Crystal, Space group, Case, expt., Functional, Remark, Calculated smallest direct gap [eV]
ordered InP0.6As0.4, "I-4m2, no. 119", -, "InP0.6As0.4 (alloy, F-43m): band gap = 0.93 eV (film, 4 K, photoluminescence)", HSE06 hybrid DFT, -, 1.005
ordered In0.8Al0.2N, "I4/mmm, no. 139", -, -, GGA-PBEsol, -, 0.988
matlockite-type BaFCl, -, at p = 4.5 GPa, -, HSE06@PBE, -, 6.735
h-scandium mononitride, "P63/mmc, no. 194", -, "ScN (rock-salt, Fm-3m): smallest direct gap = 2.1 eV", HSEsol, -, 2.232
cubic boron monoarsenide, -, at p = 4 GPa, "BAs (zinc blende, F-43m) at ambient pressure: smallest direct gap = 4.12 eV (300 K, spectroscopic ellipsometry)", PBEsol0, -, 4.864
KSrCO3F, "P-6m2, no. 187", -, "optical gap = 6.36 eV (single crystal, UV transmission cut-off wavelength)", r2SCAN meta-GGA, -, 4.715
ordered Ge2Sn0.5Si0.5N4, "R3m, no. 160", +1% (0001) biaxial strain, -, revPBE, -, 1.173
ordered PbS0.5Se0.5, "R-3m, no. 166", -, "PbS0.5Se0.5 (alloy, Fm-3m): band gap = 0.33 eV (300 K)", GW (G0W0 from PBE), -, 0.825
TiSnS3Se, "P3m1, no. 156", -, -, HSE06 hybrid DFT, "doubtful: the step to a band edge, which was taken from another method's bands, may not hold here", 0.870
InGaAlP3, "Imm2, no. 44", +1% (001) biaxial strain, -, GGA-PBE, -, 1.309
ordered Hf0.5Zr0.5SiO4, "I-4, no. 82", uniaxially strained by -1% along [001], -, GGA-PBE, -, 4.549
SiC2, P-3m1, "+1% biaxial strain in the (0001) plane, other dimensions held", -, GGA-PBEsol, -, 2.120
SrBi2Ta2O9, I4/mmm, -, SrBi2Ta2O9 (Cmc21): band gap = 3.94 eV (photoconductivity), SCAN, -, 3.030
molybdenum sulfoselenide, "P-3m1, no. 164", +1.2% (0001) biaxial strain, -, GW (G0W0 from LDA), -, 1.863
hexaboron monoxide, "R-3m, no. 166", -, -, SCAN, -, 2.146
MgCd5O6, "Cm, no. 8", -, -, GGA-PBE, -, 0.156
Pb3SSeTe, "I4mm, no. 107", -, -, GGA-PBEsol, -, 0.317
epsilon-FeSi, P213, at 12 GPa, "FeSi (P213) at ambient pressure: smallest direct gap = 0.08 eV (single crystal, 4.2 K, infrared reflectivity and THz spectroscopy)", GW (G0W0 from PBE), "doubtful: the step to a band edge, which was taken from another method's bands, may not hold here", 0.195
Mg4Ta2Se9, "P-3c1, no. 165", -, -, HSE06@PBE, -, 1.353
ordered Hf0.25Zr0.75O2, "Pmm2, no. 25", -, -, HSE06@PBE, -, 6.230
Bi3SbTe6, -, "2D form, ε = +2.4% along the shortest lattice translation, zero transverse strain", -, HSE06@PBE, -, 1.525
KBBF (KBe2BO3F2), -, -, optical gap = 8.45 eV (UV absorption edge), PBE0@PBE, -, 8.553
ordered Sn0.5Si0.5O2, "Cmmm, no. 65", -, -, GGA-PBEsol, -, 2.069
In2AlP2As, "Imm2, no. 44", uniaxially strained by -1% along [010], -, HSE06@PBE, -, 1.809
B2 caesium iodide, -, at p = 8 GPa, "CsI (B2 (CsCl type), Pm-3m): band gap = 6.4 eV (at zero pressure)", GW (G0W0 from PBE), -, 5.068
ordered AlP0.25Sb0.75, "P-4m2, no. 115", +4.5% shear deformation between [001] and [110], -, GW (G0W0 from PBE), -, 1.226
cadmium titanium oxide, "R3c, no. 161", -, "CdTiO3 (Pnma): band gap = 2.8 eV (powder, diffuse reflectance)", GGA-PBEsol, -, 2.540
WMoSe4, -, sheet, -, GGA-PBE, -, 1.464
ScSbSe2Te, "R3m, no. 160", uniaxially strained by +0.75% along [1-100], -, WC, -, 0.585
2H-SiC, P63mc, +0.5% uniaxial strain along [0001], "unstrained SiC (3C, F-43m): smallest direct gap = 6.0 eV (298 K)", GGA-PBE, -, 3.976
ScAlO3, P63/mmc, -, -, HSE06 hybrid DFT, -, 6.300
CuSbF4, "R-3m, no. 166", -, -, r2SCAN meta-GGA, -, 1.283